Computed values

NbC [I4/mmm], neutral carbon self-interstitial (C_i), 32-atom simulation cell, +1.6% equibiaxial strain parallel to (001) | PBE | greatest distance moved by any host atom: 0.374 Å
GeSSe [P3m1], nitrogen-for-sulfur substitution (N_S), 1 out of 9 | optB88-vdW | theoretical electronic gap between occupied and empty levels: 0.000 eV
MoWSi4 [C2/m] | PBE | minimum interatomic distance: 2.602 Å
Al4Ni3Pt [P4/mmm], neutral aluminum antisite on the platinum site (Al_Pt), 32 atoms per supercell | PBEsol | DOS near EF (about ±0.4 eV): 0.378 states/eV per atom
TiHfN [Cmmm] | MACE-MPA-0 (machine-learned potential) | formation energy from the elements: -1.32 eV/atom
orthorhombic TiBaO3, chlorine-for-oxygen substitution (Cl_O) (next to 1 Ti), 8.33% Cl-doped, under +0.5% (001) epitaxial strain | PBE | lattice parameter a: 4.002 Å | unit-cell parameter b: 5.841 Å | unit-cell edge length c: 6.011 Å | mean dopant–nearest-neighbour distance: 2.407 Å | volumetric strain based on volume per atom: 2.653 %
Zn2MgO3 [R3], neutral zinc vacancy defect (v_Zn) (site 2 of 2), 24 atoms per supercell | revTPSS | theoretical largest gap near EF: 1.742 eV | theoretical electronic gap between occupied and empty levels: 0.000 eV; vs experimental value: Zn2MgO3 (alloy, P63mc): band gap = 3.99 eV (film, optical transmission)
(010)-oriented AlGa2P2As surface [Cm], d_slab = 7.8 Å | PBE0@PBE | theoretical bandgap: 2.56 eV
AlScLa2O6 [Cm] | PBEsol | mean high-frequency relative permittivity: 3.955 | polarization-averaged long-wavelength refractive index: 1.989
SnTiZrSe6 [Cm] | SevenNet-0 (machine-learned potential) (remark: doubtful: it includes the strain energy of another functional's geometry) | formation energy from the elements: -0.92 eV/atom
W2InNaO8 [P2], neutral oxygen vacancy defect (v_O) (site 3 of 4), 24 atoms per supercell | LDA | mean outward displacement of first-shell atoms from the defect site: -0.165 Å | greatest distance moved by any host atom: 0.720 Å
ZrBaO3 [I4/mcm], neutral oxygen vacancy defect (v_O) (site 1 of 2), 30 atoms per supercell, pure elements as reference | PBE | defect formation energy: 6.36 eV
Cd2Zn3S4Te [Imm2] | Stillinger-Weber (force field) | shear modulus (VRH average): 28.81 GPa | polycrystalline Young's modulus (Hill): 76.73 GPa | largest normal-mode wavenumber at the simulation cell's Brillouin-zone center: 443.8 cm⁻¹ | mixing energy relative to Zn5S4Te and Cd5S4Te in the I-4m2 structure: 11.87 meV atom⁻¹
(110)-oriented MnFe surface [Pm-3m], d_slab = 5.9 Å | r²SCAN (remark: doubtful: two programs disagree under PBEsol) | minimum interatomic distance: 2.428 Å
rock-salt VC, titanium-for-vanadium substitution (Ti_V), with 12.5% titanium | PBE | DOS near EF (about ±0.4 eV): 0.486 states/eV per atom
In2TeSe, (110) thin film, approximately 9 Å thick, {100} in cubic notation, with manganese replacing the outermost indium | PBE | ⟨dNN⟩: 2.861 Å | thickness between the outermost atoms: 6.542 Å | distance from a substituted site to the nearest host atom in the film: 2.784 Å